According to Tersoff (force field), Ge (No. 96) has a C44 of 22.91 GPa, a Poisson's ratio (Hill) of 0.229, a hardness (Vickers, empirical estimate) of 3.326 GPa, a longitudinal acoustic velocity (polycrystalline average) of 3.363 km s⁻¹, a S-wave velocity of the polycrystalline material of 1.994 km s⁻¹ and a Debye temperature (elastic) of 235.5 K. As measured, Ge (Fd-3m) has a Poisson's ratio of 0.279, a longitudinal speed of sound of 5.41 km/s and a transverse speed of sound of 3.26 km/s. As measured, Ge (diamond structure, Fd-3m) has a Debye temperature of 370 K (approximate value). As measured, Ge (diamond, Fd-3m) has a Knoop hardness of 780 kgf/mm² (300 K).
According to PBEsol, ScAlN2 (No. 164) ((0001) in-plane biaxial strain of +0.75%) (remark: without LO-TO splitting) has a highest Γ-point phonon frequency of 737 cm^-1.
According to AM05, WMoO6 (No. 103) (remark: doubtful) has a mh* (harmonic average over directions) of 1.749 m_0.
According to PBEsol, Ni2GeSi (No. 25) ((001) in-plane biaxial strain of -1%) has a calculated bandgap energy of 0.00 eV.
According to r²SCAN, AgIn4 (I4/mmm) has a volume per atom of 23.9 Å^3/atom.
At the PBE+D3(BJ) level, W2S3Te (No. 44) ((010) in-plane biaxial strain of +2.4%) (remark: doubtful: the gap is so narrow that the bands may be inverted) shows a mh* (harmonic average over directions) of 0.752 m_0.
According to PBE, ZnCdO2 (Cm) (+2% biaxial strain in the (010) plane, other dimensions held) (remark: doubtful) has an energy relative to the unstrained structure of 7.962 meV per atom.
At the HSEsol level, merenskyite (PdTe2) (at p = 1 GPa) shows a calculated bandgap energy of 0.00 eV. Experimentally, PdTe2 (C6, P-3m1) at ambient pressure has a band gap of 0 eV (a metal, no gap).
At the PBEsol level, an ultrathin sheet of W2SSe3 (-0.5% equibiaxial in-plane strain) shows a work function of 5.04 eV.
At the LAK level, SnHgSe2 (No. 123) (at p = 1.5 GPa) shows a D(E) averaged from about 0.2 eV below to about 0.2 eV above EF of 0.235 states/eV per atom and an average Fermi velocity of 8.133 10⁵ m/s.
At the PBE level, TlBiS2 (No. 166) shows a lattice constant a of 4.156 Å, a c lattice constant of 22.33 Å, a volumetric mass density of 7.120 g/cc, an average nearest-neighbor distance ⟨dNN⟩ of 2.956 Å, a shortest center-to-vertex distance in the Tl coordination polyhedron of 3.225 Å and a maximum first-shell Tl–neighbour separation r_max of 3.225 Å. Measurements on it find a = 4.104, c = 21.872 Å (295 K, diffraction).
At the HSE06 level, KNbO3 (P4mm) (+2.4% uniaxial strain along [100], other dimensions held) shows a calculated direct gap Eg,dir of 3.658 eV.
According to PET-MAD-S 1.6 (machine-learned potential), In2PAs (No. 29) has a Debye temperature (elastic) of 272.9 K.
According to r²SCAN, SnGe3Te4 (No. 65) (remark: doubtful: it includes the strain energy of another functional's geometry) has an enthalpy of formation of -0.06 eV per atom.
According to PBE, Ge2Sb2S5 (No. 164) (remark: doubtful: it includes the strain energy of another functional's geometry) has an enthalpy of formation of -0.22 eV per atom.
At the PET-MAD-S 1.6 (machine-learned potential) level, BaAlGeH (No. 156) shows a minimum optical phonon frequency ω_min at the Γ point (imaginary modes negative) of 112.6 cm^-1.
At the EAM (force field) level, FeCo3PdNi3 (No. 115) shows a minimum optical phonon frequency ω_min at the Γ point (imaginary modes negative) of 126.5 cm^-1.
According to MACE-MPA-0 (machine-learned potential), Zr2AlN3 (I4/mmm) has a volume per atom of 11.4 Å^3/atom.
At the r²SCAN level, Pt2NiAg2Cu7 (Pmm2) (+2% biaxial strain in the (001) plane) shows a D(E) averaged from about 0.4 eV below to about 0.4 eV above EF of 0.419 states/eV per atom.
According to PBEsol, Ba3Zr2SnO9 (No. 123) has a volumetric mass density of 6.573 g/cc, an average nearest-neighbor distance ⟨dNN⟩ of 2.245 Å, a lattice constant a of 4.172 Å, a c lattice constant of 12.44 Å and an average distance from the Zr site to its 6 nearest neighbors of 2.087 Å.
According to PET-MAD-S 1.6 (machine-learned potential), HfZrN2 (No. 129) has a volume per atom of 11.9 Å^3/atom.
According to vdW-DF-cx, Al2PI (No. 187) has a D(E) averaged from about 0.2 eV below to about 0.2 eV above EF of 0.368 states/eV per atom.
According to CHGNet 0.3.0 (machine-learned potential), TiNbO4 (No. 119) (+1.6% equibiaxial strain in (001), other strain components zero) has an energy relative to the unstrained structure of 6.329 meV per atom and an average of the two in-plane principal stresses (tension taken as positive) of 4.870 GPa.
According to RPBE, Cs2PbSnBr6 (No. 83) has a mh* (harmonic average over directions) of 0.204 m_0.